DFT results

With GGA-PBE, we obtain for rhombohedral Ge₃Si₃N₈ in R3 (on the lattice of Hf3Si3N8) a theoretical band gap of 0.44 eV.

With GGA-PBE, we obtain for tetragonal GeCuPF in P4/mmm an energy of formation of -0.54 eV/atom.

Calculations on trigonal W₄S₇Se in P3m1 (-0.5% biaxial strain in the (0001) plane) with PBE+D3(BJ) yield a volume of 17.6 Å³/atom.

Calculations on HfGeO4 in Cmmm with GGA-PBE yield a bulk modulus of 207 GPa. Experimentally, HfGeO4 (I41/a) has a bulk modulus of 242 GPa (high-pressure angle-dispersive powder X-ray diffraction).